PBEsol gives the (010) surface of Fe3Co (Cmmm) (5.9 Å film) a work function of 4.98 eV.
HSE06@PBE predicts that Li2AgSb(100) (No. 63) (8.1 Å thick layer) has a theoretical smallest direct gap of 0.817 eV.
HSE06@PBE predicts that a 2D form of cadmium(II) chloride (No. 166) (layer count 3) has a theoretical band gap of 5.01 eV. In the lab, bulk CdCl2 (R-3m) shows a band gap of 6.4 eV (single crystal, near-normal-incidence reflectance).
LDA predicts that the In(Bi) defect (site 6 of 8) in Bi8TeSe3 (No. 156) (1-in-32 replacement) (remark: doubtful: it includes the strain energy of another functional's geometry) has a substitution energy of 0.37 eV.
Stillinger-Weber (force field) gives Cd3SeS2 (No. 44) a highest zone-centre vibration of the computed cell of 373.3 cm⁻¹ and an energy of mixing from CdSe and CdS in the F-43m structure of 3.381 meV/atom.
PBE+D3(BJ) predicts that As substituting for Te in In4TeSeS2 (P3m1) (1 in 4) has a lattice constant a of 3.986 Å, a lattice constant c of 16.62 Å, a mean distance from the doped site to its 3 nearest neighbours of 2.644 Å and a change in volume per atom of -1.945 %.
SevenNet-l3i5+D3(BJ) (machine-learned potential) predicts that the V(O)[0] defect (next to 1 Ti and 1 Zr) in PZT 50/50 (No. 8) (30-atom host supercell, chemical potentials taken from the elemental phases) has a formation energy of 5.20 eV.
PBEsol predicts that In2GaAs2Sb(100) (No. 44) (8.8 Å thick layer) has a theoretical smallest direct gap of 0.828 eV.
r2SCAN predicts that CsKAg2TiTe4 (No. 28) has a hole mass (harmonic mean over directions) of 0.440 m_e and an energy of mixing from Cs2Ag2TiTe4 and K2Ag2TiTe4 in the P42/mcm structure of 4.722 meV/atom.
PBE predicts that the Pt(Ag) defect (site 1 of 2) in 4H-elemental silver (25% Pt doping) has a density of states within about 0.4 eV of the Fermi level of 0.349 states/eV per atom.
MACE-MPA-0 (machine-learned potential) gives Pb3GeSi8 (No. 8) a formation energy of 0.28 eV/atom.
PBE+D3(BJ) gives a sheet of VSSe (P3m1) (3 layers) a mean distance to the nearest neighbour of 2.383 Å, a height between the outermost atoms of 14.69 Å and a mean spacing of the layers of 5.809 Å.